Task: estimate the r2SCAN meta-GGA result for Ca substituting for Sc (site 3 of 3) in Sc3InN4 [P2/c] (16.7% Ca).
Answer: lattice constant a 5.635 Å, lattice constant b 6.481 Å, lattice constant c 5.664 Å, mean distance from the doped site to its 6 nearest neighbours 2.366 Å and change in volume per atom 3.148 %

Q: What does DFT (PBEsol) give for the (11-20) face of millerite (NiS) (14.1 Å thick layer)?
A: The work function is 5.27 eV.

Task: estimate the SCAN result for the (111) face of cubic Cs2ZrI6 (6.7 Å thick layer).
Answer: electron affinity 3.64 eV

Q: What does r2SCAN meta-GGA give for a neutral missing nitrogen atom in WC-type NbN [P-6m2, #187] (N-rich environment, 36 atoms per supercell)?
A: The formation energy is 4.77 eV.

Q: What does HSE06 hybrid DFT give for the (001) face of tetragonal NaBH4 [P42/nmc, #137] (11.6 Å thick layer)?
A: The ionization potential is 7.70 eV.

Task: estimate the DFT-LDA result for Al2PAs [Pmn21, #31] (remark: doubtful).
Answer: mean electron effective mass 0.32 electron masses

Measurements on NiSi (Pnma) find a work function of 4.82 eV.
Q: What does r2SCAN+rVV10 give for the (100) face of orthorhombic NiSi [Pnma, #62] (10.2 Å thick layer)?
A: The work function is 4.99 eV.

Measurements on Mg0.5Zn0.5O (alloy) find a band gap of 4.5 eV (film, metastable solid solution).
Q: What does HSE06@PBE give for the (010) face of MgZnO2 [Cm, #8] (6.5 Å thick layer)?
A: The calculated band gap is 3.88 eV.

Q: What does MACE-MPA-0 (machine-learned potential) give for In2AlGaP4 [Cm, #8]?
A: The energy of mixing from InGaP2 and InAlP2 in the P3m1 structure is 1.112 meV/atom.

Task: estimate the PBE+D3 result for Hg2P3Cl [C2/c, #15] (remark: doubtful: it includes the strain energy of another functional's geometry).
Answer: formation energy -0.25 eV per atom

Experiment gives SiO2 (amorphous) an ionisation energy of 9.4 eV.
Task: estimate the HSE06@PBE result for the (001) face of alpha-cristobalite SiO2 (8.9 Å thick layer).
Answer: ionization potential 9.55 eV

Task: estimate the DFT-LDA result for a neutral platinum interstitial in Pt [R-3m, #166] (+2.4% biaxial strain in the (111) plane, 27-atom supercell).
Answer: largest shift of a host atom 0.417 Å

In experiments on Bi2Se2Te (R-3m), the volume is 29.43 Å³/atom (diffraction).
Q: What does PBE+D3(BJ) give for skippenite (Bi2Se2Te) [R-3m]?
A: The volume is 29.8 Å³ per atom.

Q: What does SevenNet-l3i5 (machine-learned potential) give for oxygen-site nitrogen in cubic ReO3 [Pm-3m, #221] (on 1 of 24 sublattice sites)?
A: The substitution energy is 3.38 eV.

Q: What does r2SCAN meta-GGA give for the (010) surface of In3Ga3Sb2As4 [Cm] (19.2 Å film)?
A: The surface energy is 0.58 J/m².

Q: What does GLLB-SC give for an isolated sheet of WMoS2Se2 [Cm, #8] (2L)?
A: The hole mass (harmonic mean over directions) is 1.359 m_e.